Computed values

rock-salt scandium monosulfide [Fm-3m] by GGA-PBE => average volume per atom 17.8 Å³/atom; vs experiment: volume = 17.23 Å³/atom (diffraction)
alpha-cristobalite silica [P4₃2₁2], ε_[110] = +2%, uniaxial by GGA-PBEsol => average volume per atom 12.9 Å³/atom; vs experiment: unstrained SiO2 (P41212): volume = 14.36 Å³/atom (301 K, diffraction)
MoSeTe [P-3m1] by PBE+D3(BJ) => average volume per atom 21.9 Å³/atom
double perovskite Ba₂NbO₆Sc by LDA => average volume per atom 13.4 Å³/atom
rock-salt lithium chloride [Fm-3m] by GGA-PBE => average volume per atom 17.0 Å³/atom; vs experiment: volume = 17.00 Å³/atom (diffraction)
full-Heusler Fe₂MnSi, ε_[111] = -2%, uniaxial by PET-OMat-S (machine-learned potential) => average volume per atom 10.7 Å³/atom; vs experiment: unstrained Fe2MnSi (Fm-3m): volume = 10.92 Å³/atom (diffraction)
zinc-blende cadmium selenide, ε_[110] = +0.5%, uniaxial by GGA-PBE => average volume per atom 29.9 Å³/atom; vs experiment: unstrained CdSe (P63mc): volume = 28.05 Å³/atom (diffraction)
AlAsAuI [R3m], biaxially strained by +0.8% in the (0001) plane by PET-MAD-S 1.6 (machine-learned potential) => average volume per atom 27.9 Å³/atom
O₇Sc₂Ti₂ [C2/m], biaxially strained by +0.75% in the (010) plane by PET-OMat-S (machine-learned potential) => average volume per atom 13.5 Å³/atom
L12 Pd₃Sc by GGA-PBEsol => average volume per atom 15.3 Å³/atom; vs experiment: volume = 15.50 Å³/atom (diffraction)
15R-silicon carbide [R3m], ε_[0001] = +1%, uniaxial by GGA-PBEsol => average volume per atom 10.4 Å³/atom; vs experiment: unstrained SiC (P3m1): volume = 10.34 Å³/atom (diffraction)
C₃Nb₂Ta₃Ti [Cm], biaxially strained by +1% in the (001) plane by GGA-PBEsol => average volume per atom 13.7 Å³/atom
GeO₈Si₂Sn [Pm] by rigid-ion Morse (force field) => average volume per atom 9.5 Å³/atom
wurtzite AlSb [P63mc] by CHGNet 0.3.0+D3(BJ) (machine-learned potential) => average volume per atom 28.8 Å³/atom; vs experiment: AlSb (F-43m): volume = 28.86 Å³/atom (diffraction)
bcc antimony by GGA-PBEsol => average volume per atom 26.0 Å³/atom; vs experiment: Sb (R-3m): volume = 30.21 Å³/atom (299 K, diffraction)
ClCs₃I₃Rb [R-3m], biaxially strained by -1% in the (10-10) plane by MACE-MPA-0 (machine-learned potential) => average volume per atom 45.9 Å³/atom
ordered HgS₀.₅Se₀.₅ [P-4m2] by GGA-PBEsol => average volume per atom 26.6 Å³/atom
AgCu3O2 [R-3m] by SevenNet-l3i5 (machine-learned potential) (remark: doubtful: it relaxed to a cell whose proportions differ from the given one's by over 8%) => average volume per atom 14.5 Å³/atom
SnGeSb4Te8 [Cm], -1% biaxial strain in the (100) plane by PBE+D3(BJ) => average volume per atom 30.7 Å³/atom
TaNbMo3 [Cm], +2% uniaxial strain along [010] by PET-MAD-S 1.6 (machine-learned potential) => average volume per atom 16.7 Å³/atom
Ge₂Si [Pmn2₁], ε_[001] = -4.5%, uniaxial by GFN1-xTB (tight binding) => average volume per atom 23.2 Å³/atom
indium telluride chloride [P6₃mc] by PET-MAD-S 1.6+D3(BJ) (machine-learned potential) => average volume per atom 30.3 Å³/atom
F₈NiRh₂ [P2₁/c] by PBE+U => average volume per atom 12.5 Å³/atom
Co₃Rh [R-3m] by PET-OMat-S (machine-learned potential) => average volume per atom 11.9 Å³/atom
ordered FeGe₀.₂₅Si₀.₇₅ [R3], biaxially strained by +1% in the (0001) plane by GGA-PBEsol => average volume per atom 11.2 Å³/atom
Cl₂KLiO₈ [R-3m], under an applied pressure of 5 GPa by PET-MAD-S 1.6 (machine-learned potential) => average volume per atom 11.4 Å³/atom
BrCl₃Cs₂Rb₂ [P4mm], biaxially strained by +1.6% in the (100) plane by GGA-PBE => average volume per atom 36.6 Å³/atom
CrO3 [Ama2], +1.5% uniaxial strain along [001] by LDA => average volume per atom 13.2 Å³/atom; vs experiment: unstrained CrO3 (Ama2): volume = 14.71 Å³/atom (diffraction)
Cs2ZrF4I2 [P4/mmm] by GGA-PBE => average volume per atom 29.3 Å³/atom
tetragonal platinum(II) sulfide, biaxially strained by +0.5% in the (100) plane by PET-OMAD-S (machine-learned potential) => average volume per atom 18.4 Å³/atom; vs experiment: unstrained PtS (P42/mmc): volume = 18.36 Å³/atom (diffraction)
fluorite-type AuGa₂ by r²SCAN+D3(BJ) => average volume per atom 18.6 Å³/atom; vs experiment: volume = 18.57 Å³/atom (diffraction)
CrNi3 [R-3m], -2.4% biaxial strain in the (0001) plane by GGA-PBE => average volume per atom 10.6 Å³/atom